Computed values

Al2 Ga1 In1 O6 (R3m, rhombohedral); MACE-MPA-0 (machine-learned potential); volume 11 Å³ per atom
Ga1 Mn4 Pb4 Zn3 (Amm2, orthorhombic); PET-OMat-S (machine-learned potential) (remark: not the ground state); volume 20 Å³ per atom
Ni4Ga3Ge (P4/mmm); HSE; volume 12 Å³ per atom
Ba3SrGe2Se8 (Pm); PET-OMat-S (machine-learned potential); volume 32 Å³ per atom
C1 Ni2 (I4/mcm, tetragonal), under 8 GPa pressure; r²SCAN; volume 8 Å³ per atom
Ba2NiSeO6 (Fm-3m); HSE (remark: not the ground state); volume 12 Å³ per atom
2H-SiC, uniaxial strain ∥ [1-100]: -0.8%; GGA-PBEsol; volume 10 Å³ per atom [experimental value: unstrained SiC (P63mc): volume = 10.34 Å³/atom (diffraction)]
Ag2 Mg1 S4 Si1 (I-4, tetragonal); r2SCAN+rVV10; volume 21 Å³ per atom
Ag2 Cl6 Pb1 Sr1 (R-3, rhombohedral), under 1.5 GPa pressure; r2SCAN+rVV10; volume 27 Å³ per atom
Ca1 Fr2 H4 (I4/mmm, tetragonal); SOGGA; volume 23 Å³ per atom
Ir1 Si2 (Cmce, orthorhombic); HSE; volume 15 Å³ per atom
Ag1 Al1 Cu2 (Pmm2, orthorhombic); SCAN+rVV10; volume 13 Å³ per atom
Ca1 O6 Pb1 Sr1 Zr1 (R3, rhombohedral); r²SCAN; volume 14 Å³ per atom
C1 N1 Ti1 V1 (R3m, rhombohedral), under 2.5 GPa pressure; SevenNet-l3i5 (machine-learned potential); volume 9 Å³ per atom
HfZr2Ti3Nb3Pd3 (Cmm2); r2SCAN+rVV10; volume 18 Å³ per atom
In1 Ru3 V2 (P4/mmm, tetragonal); HSE; volume 14 Å³ per atom